ZrScGe4 [F-43m] by LDA -> density of states within about 0.2 eV of the Fermi level 0.836 states/eV per atom
In4Se3S [R3m], uniaxial ε_[11-20] = +1%, ε_⊥ = 0 by HSE06+D3(BJ) -> lowest optical phonon at the zone centre (negative if imaginary) 22.35 cm⁻¹
Ti3GeO8 [C2/m] by PET-MAD-S 1.6 (machine-learned potential) -> volume 10.1 Å³ per atom
CdNa2Cl4 [Cmmm] by r2SCAN (remark: without LO-TO splitting) -> highest zone-center phonon 220 cm⁻¹
Pb7S5SeTe [R3m] by r2SCAN (remark: without LO-TO splitting) -> highest zone-center phonon 229 cm⁻¹
CsCl-type CoSi [Pm-3m] by LDA (remark: without LO-TO splitting) -> highest zone-center phonon 284 cm⁻¹; vs experimental value: CoSi (P213): highest zone-centre phonon 420 cm⁻¹ (single crystal, infrared reflectivity)
CoMoZrHf [P4mm] by LDA -> magnetic moment 0.00 μB per atom
Ga4Al2P3As3 [P-4m2], +4.5% uniaxial strain along [100] by PBEsol (remark: doubtful) -> mean electronic relative permittivity 11.28, long-wavelength refractive index (mean over directions) 3.358
GaZn2Au [P4/mmm] by HSE06 -> bulk modulus 88 GPa
PtZrGe [F-43m] by RPA@r2SCAN -> formation energy -1.03 eV per atom
InNa5O4 [C2/m] by r2SCAN (remark: doubtful) -> hole mass (harmonic mean over directions) 1.809 m_e
Pd2VTa [P4mm] by vdW-DF3-opt1 -> density of states within about 0.2 eV of the Fermi level 0.892 states/eV per atom, mean Fermi velocity 2.870 10⁵ m/s
Zn2GeSiP4 [I-4] by PBEsol -> hole mass (harmonic mean over directions) 0.273 m_e, shear modulus (Hill average) 53.14 GPa, Young's modulus (Hill average) 132.7 GPa, elastic constant C11 137.2 GPa, elastic constant C12 61.65 GPa, elastic constant C13 64.30 GPa
AlGa2N2As [P3m1], with the lattice vectors of Ga2AlN2P by r2SCAN -> lowest optical phonon at the zone centre (negative if imaginary) 43.62 cm⁻¹
Cs2CoS2F [P-3m1] by PBEsol (remark: doubtful) -> mean electronic relative permittivity 9.548, long-wavelength refractive index (mean over directions) 3.090
Al2BP2As [P3m1] by PBEsol (remark: doubtful) -> mean electronic relative permittivity 9.798, mean lattice thermal conductivity at 300 K 41.58 W/(m K), lattice thermal conductivity across the c axis at 300 K 45.79 W/(m K), lattice thermal conductivity along the c axis at 300 K 33.17 W/(m K), mean lattice thermal conductivity at 300 K with a single isotope of each element 41.84 W/(m K), long-wavelength refractive index (mean over directions) 3.130